* Bi3O4 in C2/c: r²SCAN+rVV10 calculated minimum direct band gap 1.76 eV
* AlVMoO4 in Imma: r²SCAN+U decomposition energy (negative if stable) 51 meV/atom
* Co1 F6 Zn2 in P-42₁m: r²SCAN+U magnetic moment 0.00 μB/atom
* Fe2 Ga1 Ni1 in P4/nmm: r2SCAN average volume per atom 11.7 Å^3/atom; vs observed: Fe2 Ga1 Ni1 (Fm-3m): volume 12.07 Å³/atom (diffraction)
* SrScCoRuAg in Pmc21: r2SCAN ρ_calc 6.39 g/cm³, decomposition energy (negative if stable) 358 meV/atom, cohesive energy 3.92 eV per atom, density of states at the Fermi level 0.29 per eV per atom
* Co8Ge in R-3: r2SCAN largest atom-resolved magnetic moment 1.97 Bohr magnetons, μ_0M_s 1.71 T, absolute value of the spin polarization at EF 67 %, magnetic energy difference ΔE = E_other − EFM (lowest-energy other order) 220 meV per magnetic atom
* Nd2Cu2O5 in Pbam: HSE06 (remark: 4f levels left out) calculated minimum direct band gap 3.34 eV
* Co3 Cu2 S8 Sn1 in R-3m: r²SCAN+rVV10 average volume per atom 16.2 Å^3/atom
* Ga3 Mn2 in P4/m: r2SCAN magnetic moment 0.00 μB/atom
* Ba1 Ge1 Si1 in Pnma: HSE06 calculated energy band gap 1.18 eV
* Bi2 Ge1 Te4 in R-3m, (0001) surface plane: r²SCAN+rVV10 surface energy γ 0.15 J m⁻²
* CoGaSe3 in P-3m1: r²SCAN+rVV10 magnetic moment 0.00 μB/atom
* B20 chromium monosilicide: r2SCAN (remark: the magnetic order is undecided) magnetic moment 0.30 μB/atom
* N6 Sc1 Ta3 in Pmn2₁: r2SCAN magnetic moment 0.00 μB/atom
* B1 Fe1 Ta1 in P-62m: r2SCAN modulus of elasticity in shear 187 GPa, elastic modulus (E) 454 GPa
* Cl1 Na15 O24 Zr8 in Cm: HSE06 ρ_calc 4.02 g/cm³, decomposition energy (negative if stable) 63 meV/atom